According to HSE06, Hg3C2H2 [I213] has a calculated band gap of 3.88 eV. At the a learned potential, which relaxed it where DFT didn't level, F4 Fe2 O2 V1 [Cm] shows a volume, as a learned potential alone relaxes it of 11.06 Å³ per atom, a formation energy, as a learned potential alone relaxes it of -2.379 eV per atom and an energy above rivals, as a learned potential alone relaxes it of 118 meV per atom. At the HSE06 level, B2SO6 [C2] shows a calculated band gap of 8.52 eV. At the PBE level, Na3CuGe4 [Pmmn] shows a calculated band gap of 0.32 eV. At the r²SCAN level, Ni2 Zn1 Zr1 [Fm-3m] shows a magnetic moment of 0.00 μB per atom. At the r²SCAN0 level, elpasolite (dipotassium sodium aluminum hexafluoride) shows a volume of 13.0 Å³ per atom. As measured, K2NaAlF6 (Fm-3m) has a volume of 13.36 Å³/atom (diffraction). According to PBE, B4 Cu1 Sc1 [Cmmm] has a magnetic moment of 0.00 μB per atom. At the r²SCAN+rVV10 level, TlInSnTe4 [I-4] shows a shear modulus of 9 GPa and a Young's modulus of 23 GPa. At the r²SCAN+U+rVV10 level, Cd1 I7 Mn1 W1 [C2/m] shows a largest atomic moment of 4.59 μB, a magnetisation of 0.00 T and a lead of parallel spins over the best other order of -1 meV per magnetic atom. According to r²SCAN, Ba1 O6 Pb1 Ti2 [P4mm] has a volume of 13.0 Å³ per atom. According to r²SCAN+rVV10, Co1 Mg1 Se2 [R3m] has a largest atomic moment of 2.37 μB, a magnetisation of 0.00 T and a lead of parallel spins over the best other order of -82 meV per magnetic atom. According to r²SCAN, B1 Cr3 P2 Ti3 [P-62m] has a density of 5.60 g/cm³, an energy above competing phases of 27 meV/atom, a cohesive energy of 4.99 eV/atom and a states at Fermi level of 0.64 per eV per atom. According to r²SCAN+rVV10, Mg1 Na1 Sb1 [F-43m] has a magnetic moment of 0.00 μB per atom. At the PBE level, As2 Na2 Si1 [Ibam] shows a formation energy of -0.37 eV per atom. At the r²SCAN level, Ga2 Ni1 Ta5 [I4/mcm] shows a density of 14.21 g/cm³, an energy above competing phases of 41 meV/atom, a cohesive energy of 6.55 eV/atom and a states at Fermi level of 0.68 per eV per atom. According to r²SCAN+U, MnB2O4 [Ama2] has a largest atomic moment of 4.27 μB, a magnetisation of 0.00 T and a lead of parallel spins over the best other order of -7 meV per magnetic atom. According to r²SCAN+rVV10, C4 O3 Sb2 [P-3] has a magnetic moment of 0.00 μB per atom. At the r²SCAN level, c-trizirconium tetranitride shows a shear modulus of 110 GPa and a Young's modulus of 277 GPa. In experiments on Zr3N4 (Pnma), the Young's modulus is 171.5 GPa (film, mean of five paired hardness and modulus readings). At the PBE level, Tm2NiAs2 [P63/mmc] (remark: 4f levels left out) shows a calculated band gap of 0.00 eV. At the HSE06 level, Cs2(OH)Br [P21/m] shows a calculated least direct gap of 5.17 eV. At the r²SCAN level, Cs2 H6 Ru1 Te1 [Cm] shows a density of 3.69 g/cm³, an energy above competing phases of 132 meV/atom and a cohesive energy of 2.63 eV/atom. According to r²SCAN, Nb2Ru3AlAs [R3m] (no spin) has a volume of 15.9 Å³ per atom. According to r²SCAN, As2 Ba1 Ge2 [P4_2mc] has a magnetic moment of 0.00 μB per atom. According to PBE, MoNiSiP [Pnma] has a formation energy of -0.57 eV per atom.